GGA-PBEsol gives hexagonal ZrMnGaC (space group P-6m2) a net magnetic moment μ of 0.3 Bohr magnetons per atom. HSE06 gives InAl4PSb4 (space group I-4) a cell volume per atom of 28 Å3/atom. When C5H3I2N (Fmm2) at ambient pressure is measured, the volume is 16.30 Å³/atom (148 K, diffraction). HSE06+D3 predicts that orthorhombic C$_5$H$_3$I$_2$N (space group Fmm2) (under 1 GPa) has a cell volume per atom of 15 Å3/atom. r²SCAN predicts that orthorhombic TaPb$_2$ (space group Fddd) (constrained to the TaSn$_2$ lattice) has a mean nearest-neighbour (NN) spacing of 2.885 Å and a mean distance d$_{avg}$ of the 15 nearest atoms from the Pb site of 3.373 Å. r2SCAN0 predicts that trigonal BaCaAg$_2$As$_2$ (space group P-3m1) (-0.75% uniaxial strain parallel to [11-20]) has a calculated bandgap energy of 1.4 eV. WC predicts that Na2ZnSnSe4 (space group I-42m) (remark: doubtful) has a conduction-band effective mass of 0.44 m0. HSE06 gives Ti5Pt3Ni2Ge5 (space group C2) (at 15 GPa) a calculated bandgap energy of 1.1 eV. vdW-DF-C09 gives rhombohedral Cd$_4$SnS$_5$ (space group R-3m) a formation energy of -0.7 eV per atom.